DFT results

At the GW (G₀W₀@HSE06) level, CuBS2 [P21, #4] shows a theoretical minimum direct band gap of 1.906 eV. Experimentally, CuBS2 (I-42d) has a band gap of 3.61 eV (powder, UV-Vis diffuse reflectance).
According to SCAN+rVV10, Rb2BaSrSb2 [P-4m2, #115] has a hole conductivity effective mass (directional harmonic mean) of 1.124 m0.
At the DFT-PBEsol level, AgGeP [R3m, #160] (lattice fixed to that of NaGeP) shows a mean density of states in a window of roughly ±0.2 eV centred on E_F of 0.297 states/eV per atom and an avg. Fermi velocity v_F of 5.403 10⁵ m/s.
According to AM05, Mg2CdSc6Zn3 [Cmmm] has a mean density of states in a window of roughly ±0.4 eV centred on E_F of 0.935 states/eV per atom.
At the HISS level, TiWAl [P63/mmc, #194] shows an atomic volume of 15.3 Å³/atom.
According to DFT-HSE06, Ta2AlC [Cm] has a mean density of states in a window of roughly ±0.4 eV centred on E_F of 0.252 states/eV per atom.
At the DFT-r2SCAN level, ordered Mg0.75Zn0.25Te [Pmm2, #25] shows a frequency of the highest optical mode at Γ in the computed cell of 279.5 1/cm.
At the DFT-r2SCAN level, BaCaIn2N2 [Imma, #74] (lattice fixed to that of BaSrIn2N2) shows a mean density of states in a window of roughly ±0.4 eV centred on E_F of 0.182 states/eV per atom.
According to DFT-HSE06, NiWO4 [P2/c] (+3% biaxial strain in the (100) plane) (remark: not the ground state) has an atomic volume of 11.0 Å³/atom. Experimentally, unstrained NiWO4 (P2/c) has a volume of 10.65 Å³/atom (diffraction).
At the GAM level, CdAuSn [F-43m, #216] shows a mean density of states in a window of roughly ±0.2 eV centred on E_F of 0.381 states/eV per atom, an avg. Fermi velocity v_F of 10.30 10⁵ m/s, a Drude ħω_p (rms average over x, y and z) of 6.396 eV and a ρ_0λ averaged over transport directions of 12.80 10⁻¹⁶ Ω m².
According to PBEsol+DMFT, ilmenite TiFeO3 [R-3, #148] has a largest long-lived d-shell local moment in the paramagnetic state of 3.812 μB and a max. instantaneous d moment of 3.842 μB.
According to SCAN+rVV10, corundum-type iridium(III) oxide has a hole conductivity effective mass (directional harmonic mean) of 7.187 m0.
According to WC, LaYCd2 [Fm-3m, #225] (remark: doubtful: it includes the strain energy of another functional's geometry) has a formation energy per atom of -0.32 eV/atom.
At the BLYP level, IrAg2Cu3 [P2/m, #10] shows an atomic volume of 15.1 Å³/atom.
At the DFT-HSE06 level, Ca2IrPt3 [R-3m, #166] shows a bulk modulus K of 155 GPa.
At the N12 level, Hf3TiIn [Imm2] (+2% uniaxial strain along [100]) shows an atomic volume of 20.6 Å³/atom.